Experiment gives AgF2 (Pbca) a = 5.073, b = 5.529, c = 5.813 Å (diffraction, on the paper's own axes). When alpha-AgF2 (space group Pbca) is calculated with r2SCAN+D3(BJ) (remark: doubtful), the lattice constant c is 5.571 Å.

We ran DFT (r2SCAN) on PbSnSe2 (space group R-3m) (+2.4% uniaxial strain along [11-20]) and found that its lattice constant c is 20.95 Å, its density is 7.013 g/cm³, its mean distance to the nearest neighbour is 3.030 Å, its shortest distance from Sn to its first shell of neighbours is 3.014 Å, its longest distance from Sn to its first shell of neighbours is 3.037 Å and its mean transverse strain is -0.729 %.

When HfCdO3 (space group R3c) is calculated with DFT (PBEsol) (remark: doubtful), the lattice constant c is 14.38 Å.

When Mg2Zn3O5 (space group R3m) (-2.25% biaxial strain in the (11-20) plane) is calculated with DFT (PBEsol), the lattice constant c is 38.53 Å, the density is 4.653 g/cm³, the mean distance to the nearest neighbour is 1.956 Å, the shortest distance from Zn to its first shell of neighbours is 1.958 Å, the longest distance from Zn to its first shell of neighbours is 1.968 Å and the strain normal to the (11-20) plane is 2.189 %.

As measured, unstrained KCo2In9 (P6/mmm) has a = 8.791, c = 4.236 Å (293 K, diffraction). When KCo2In9 (space group P6/mmm) (-3% biaxial strain in the (10-10) plane) is calculated with DFT (r2SCAN), the lattice constant c is 4.107 Å, the density is 7.314 g/cm³, the mean distance to the nearest neighbour is 2.753 Å, the shortest distance from K to its first shell of neighbours is 3.704 Å, the longest distance from K to its first shell of neighbours is 4.416 Å and the strain normal to the (10-10) plane is 2.073 %.

We ran DFT (PBEsol) on GaTaCGe (space group R3m) (remark: doubtful) and found that its lattice constant c is 21.62 Å.

Measurements on unstrained Sn2Mn (CuAl2 type, I4/mcm) find a = 6.66, c = 5.44 Å (X-ray diffraction). We ran DFT (PBE) on Sn2Mn (space group I4/mcm) (+0.5% uniaxial strain along [100]) and found that its lattice constant c is 5.396 Å, its density is 8.176 g/cm³, its mean distance to the nearest neighbour is 2.779 Å, its shortest distance from Sn to its first shell of neighbours is 2.819 Å, its longest distance from Sn to its first shell of neighbours is 3.513 Å and its mean transverse strain is -0.066 %.

When Ge5C3 (space group P3m1) is calculated with DFT (PBE) (remark: doubtful), the lattice constant c is 12.12 Å.

When AlCuNi (space group I4mm) (-2% biaxial strain in the (100) plane) is calculated with DFT (PBEsol), the lattice constant c is 8.109 Å, the density is 7.076 g/cm³, the mean distance to the nearest neighbour is 2.458 Å, the shortest distance from Cu to its first shell of neighbours is 2.494 Å and the longest distance from Cu to its first shell of neighbours is 3.030 Å.

When Sn3La5 (space group P6_3/mcm) (+1% biaxial strain in the (10-10) plane) is calculated with DFT (PBEsol), the lattice constant c is 6.879 Å, the density is 6.567 g/cm³, the mean distance to the nearest neighbour is 3.265 Å, the shortest distance from Sn to its first shell of neighbours is 3.218 Å, the longest distance from Sn to its first shell of neighbours is 4.030 Å and the strain normal to the (10-10) plane is -0.757 %.

When Ni2Pt5CoFe2 (space group P4mm) (-1% biaxial strain in the (100) plane) is calculated with DFT (PBE), the lattice constant c is 18.36 Å, the density is 15.57 g/cm³, the mean distance to the nearest neighbour is 2.647 Å, the shortest distance from Pt to its first shell of neighbours is 2.621 Å, the longest distance from Pt to its first shell of neighbours is 2.733 Å and the strain normal to the (100) plane is 0.731 %.

When ordered Ta0.5Nb0.5Ru (space group P4/mmm) (-1.5% biaxial strain in the (100) plane) is calculated with DFT (PBEsol), the lattice constant c is 6.727 Å, the density is 12.89 g/cm³, the mean distance to the nearest neighbour is 2.686 Å, the shortest distance from Nb to its first shell of neighbours is 2.787 Å, the longest distance from Nb to its first shell of neighbours is 3.065 Å and the strain normal to the (100) plane is 1.488 %.